Computed values

Within PBE+U, monoclinic Cr<sub>2</sub>Cs<sub>3</sub>F<sub>7</sub>O<sub>2</sub> (space group C2/c, No. 15) is found to have a magnetic moment per atom of 0.29 μ_B/atom. Within GGA-PBEsol, orthorhombic GaIn<sub>3</sub>P<sub>2</sub>Sb<sub>2</sub> (space group Cmm2, No. 35) (pressure: 4 GPa) is found to have a lowest zone-center optical phonon frequency (negative if imaginary) of 32.93 cm^-1. Within SevenNet-l3i5+D3(BJ) (machine-learned potential), orthorhombic In<sub>2</sub>NP (space group Pmc2<sub>1</sub>, No. 26) ([100] axis strained uniaxially by +2%) is found to have a strain energy E<sub>s</sub> of 1.707 meV/atom and a tension-positive uniaxial stress of 1.377 GPa. Within r²SCAN, Ag2CuIn (space group P3m1) (+2.25% shear strain between [11-20] and [0001]) is found to have an electronic DOS in a window of about ±0.2 eV centered on the Fermi energy of 0.273 states/eV per atom, a mean Fermi velocity ⟨v<sub>F</sub>⟩ of 10.79 10⁵ m/s, a strain energy E<sub>s</sub> of 0.724 meV/atom and a shearing stress of 0.663 GPa. rhombohedral ordered AlP<sub>0.4</sub>As<sub>0.6</sub> (space group R3m, No. 160) was studied in PET-OMat-S (machine-learned potential), where its Hill shear modulus equals 41.97 GPa, its E<sub>Hill</sub> equals 105.5 GPa, its elastic stiffness coefficient c<sub>11</sub> equals 135.7 GPa, its elastic stiffness coefficient c<sub>12</sub> equals 44.56 GPa, its elastic stiffness coefficient c<sub>13</sub> equals 36.38 GPa and its elastic stiffness coefficient c<sub>33</sub> equals 145.7 GPa. Within GGA-PBE, K4NaAgCl6 (space group Cmmm) is found to have a length of lattice vector a of 6.218 Å, a unit cell dimension b of 18.15 Å, a c of 6.215 Å, a mass per unit volume of 2.368 g/cm3, an average nearest-neighbour interatomic distance of 2.901 Å and a shortest Ag nearest-neighbour distance of 2.724 Å. Within GGA-PBEsol, cubic F<sub>2</sub>Mg (space group Pa-3, No. 205) (pressure: 5 GPa) is found to have a lowest zone-center optical phonon frequency (negative if imaginary) of 112.5 cm^-1, an ε<sub>∞</sub> (isotropic average) of 2.108, a direction-averaged n(0) of 1.452 and a n<sub>e</sub> − n<sub>o</sub> of 0.000. In the lab, F2Mg (P42/mnm) at ambient pressure shows a refractive index of 1.34 (polycrystal, at 5000 nm, pressed) and a size of the birefringence of 0.012 (single crystal, green light, optically positive). In the lab, F2Mg (rutile, P42/mnm) at ambient pressure shows an electronic permittivity of 1.9. TaRuO4 (space group P21/c) was studied in GGA-PBE, where its mass per unit volume equals 9.181 g/cm3, its average nearest-neighbour interatomic distance equals 2.027 Å, its length of lattice vector a equals 4.992 Å, its unit cell dimension b equals 4.996 Å, its c equals 5.020 Å and its conventional unit cell angle β equals 90.98 degrees. rhombohedral Cd<sub>3</sub>S<sub>3</sub>Se<sub>2</sub>Zn<sub>2</sub> (space group R3m, No. 160) was studied in GGA-PBEsol, where its length of lattice vector a equals 4.065 Å, its c equals 49.92 Å, its mass per unit volume equals 5.035 g/cm3, its average nearest-neighbour interatomic distance equals 2.425 Å, its shortest Se nearest-neighbour distance equals 2.472 Å and its longest Se–neighbour distance in the first coordination sphere equals 2.629 Å. Within GGA-PBEsol, trigonal ordered Cd<sub>0.75</sub>Hg<sub>0.25</sub>S (space group P3m1, No. 156) is found to have a hole effective mass m<sub>h</sub>* harmonically averaged over directions of 0.210 m0. hexagonal BiSb (space group P6<sub>3</sub>mc, No. 186) was studied in PET-MAD-S 1.6 (machine-learned potential), where its relative total energy (R3m phase taken as zero) equals 180.4 meV/atom. Within PET-MAD-S 1.6 (machine-learned potential), AuAgTe4 (space group P2/c) (-1.5% biaxial strain in the (100) plane) is found to have a strain energy E<sub>s</sub> of 2.617 meV/atom and a mean in-plane normal stress in the tension-positive convention of -0.967 GPa. Within PET-OMAD-S (machine-learned potential), orthorhombic Hf<sub>2</sub>N<sub>5</sub>Ti<sub>2</sub>Zr (space group Imm2, No. 44) (under biaxial strain of +3% in the (001) plane) is found to have a mean atomic volume of 11.1 Å³ per atom. orthorhombic NbO<sub>6</sub>Pb<sub>2</sub>Sb (space group Pmm2, No. 25) was studied in vdW-DF-cx (remark: doubtful: it includes the strain energy of another functional's geometry), where its ΔE<sub>f</sub> equals -1.75 eV per atom. Within GGA-PBE, hexagonal C<sub>2</sub>SiTi (space group P6<sub>3</sub>mc, No. 186) is found to have a ΔE<sub>f</sub> of -0.12 eV per atom. Within rev-vdW-DF2, orthorhombic ordered W<sub>0.25</sub>Mo<sub>0.75</sub>Te<sub>2</sub> (space group Imm2, No. 44) ([010] axis strained uniaxially by -2.4%) is found to have a hole effective mass m<sub>h</sub>* harmonically averaged over directions of 1.322 m0, a strain energy E<sub>s</sub> of 2.547 meV/atom and a tension-positive uniaxial stress of -1.340 GPa. Within GGA-PBEsol, α-CsSnI3 (space group Pm-3m) (+1.6% uniaxial strain along [001], other dimensions held) is found to have a strain energy E<sub>s</sub> of 1.493 meV/atom and a tension-positive uniaxial stress of 0.657 GPa. Within GGA-PBE, a two-dimensional crystal of SSeZr is found to have an electron affinity (EA) of 5.17 eV. Within vdW-DF, rhombohedral CdMgO<sub>6</sub>W<sub>2</sub> (space group R3, No. 146) is found to have a theoretical energy gap of 0.00 eV. Within r²SCAN, rhombohedral ordered CdSe<sub>0.5</sub>Te<sub>0.5</sub> (space group R3m, No. 160) is found to have a relative total energy (P3m1 phase taken as zero) of -1.30 meV/atom. Within GGA-PBE, PdAu (space group R-3m) is found to have a mean Fermi velocity ⟨v<sub>F</sub>⟩ of 5.132 10⁵ m/s. tetragonal Ge<sub>4</sub>Ni<sub>3</sub>Pt (space group P4/mmm, No. 123) was studied in LAK, where its electronic DOS in a window of about ±0.2 eV centered on the Fermi energy equals 0.515 states/eV per atom. perovskite LaLuO<sub>3</sub> (under biaxial strain of +0.8% in the (010) plane) was studied in GGA-PBEsol, where its mean atomic volume equals 14.5 Å³ per atom. Within WC, tetragonal S<sub>5</sub>V<sub>2</sub> (space group I4/mmm, No. 139) is found to have an electronic DOS in a window of about ±0.2 eV centered on the Fermi energy of 0.649 states/eV per atom. Within HSE06@PBE, rhombohedral Al<sub>2</sub>S<sub>3</sub> (space group R-3c, No. 167) (ε<sub>biax</sub> = +3% in the (0001) plane, all other strains zero) is found to have a theoretical minimum direct band gap of 3.416 eV. Experimentally, unstrained Al2S3 (α, P61) has a band gap of 4.1 eV (300 K). rhombohedral FeLuO<sub>6</sub>Sr<sub>3</sub> (space group R-3c, No. 167) was studied in PBE+U, where its ΔE<sub>f</sub> equals -3.04 eV per atom. rutile GeO<sub>2</sub> ([001] axis strained uniaxially by -2.4%) was studied in rSCAN, where its mean atomic volume equals 9.2 Å³ per atom. Measurements on unstrained GeO2 (P42/mnm) find a volume of 9.20 Å³/atom (diffraction). Within GGA-PBE, cubic CaTiO3 (space group Pm-3m) is found to have a bulk modulus B of 175 GPa. Measurements on CaTiO3 (Pnma) find a bulk modulus of 176 GPa. Within GGA-PBE, orthorhombic ordered CoSn<sub>0.5</sub>Si<sub>0.5</sub> (space group Imm2, No. 44) (under biaxial strain of -1% in the (100) plane) is found to have a mean atomic volume of 14.7 Å³ per atom. Within GGA-PBE, orthorhombic B<sub>2</sub>FeNi (space group Pmn2<sub>1</sub>, No. 31) is found to have a length of lattice vector a of 3.073 Å, a unit cell dimension b of 5.201 Å, a c of 3.963 Å, a mass per unit volume of 7.140 g/cm3, an average nearest-neighbour interatomic distance of 1.967 Å and a shortest Ni nearest-neighbour distance of 2.137 Å. Within AM05, SiO2 (space group P6222) is found to have a mean atomic volume of 13.9 Å³ per atom. Experimentally, SiO2 (P6222) has a volume of 13.23 Å³/atom (diffraction). tetragonal MoNTi (space group I4<sub>1</sub>md, No. 109) was studied in SevenNet-l3i5 (machine-learned potential), where its bulk modulus B equals 224 GPa.